{"compound": "P-AuBr", "system": "two-dimensional (2D) nanosheet, 3-layer", "method": "PBE+D3(BJ)", "electron affinity [eV]": 3.7}
{"compound": "MgCdZn2O4 (010) surface", "space_group": "No. 8", "system": "5.1-Å-thick slab", "method": "DFT-PBE", "electron affinity [eV]": 4.3}
{"compound": "Pb3C2Ge (11-20) surface", "space_group": "No. 156", "system": "4.0-Å-thick slab", "method": "DFT (LDA)", "electron affinity [eV]": 4.3}
{"compound": "Janus PtSSe", "system": "two-dimensional (2D) nanosheet, 1 monolayer", "method": "DFT-r2SCAN", "remark": "doubtful", "electron affinity [eV]": 4.9}
{"compound": "chalcopyrite AgGaS2 (110) surface", "space_group": "No. 122", "system": "6.1-Å-thick slab", "method": "DFT-PBE", "electron affinity [eV]": 4.1}
{"compound": "GeSiO4 (001) surface", "space_group": "No. 4", "system": "21.1-Å-thick slab", "method": "DFT-PBEsol", "electron affinity [eV]": 5.3}
{"compound": "chalcopyrite CuInSe2 (110) surface", "system": "8.3-Å-thick slab", "method": "HSEsol", "electron affinity [eV]": 4.4, "lab value": "CuInSe2 (chalcopyrite, I-42d): electron affinity 4.26 eV"}
{"compound": "wurtzite ZnO (11-20) surface", "space_group": "No. 186", "system": "4.9-Å-thick slab", "method": "HSE06@PBE", "electron affinity [eV]": 4.3, "lab value": "electron affinity 4.38 eV ((11-20) face)"}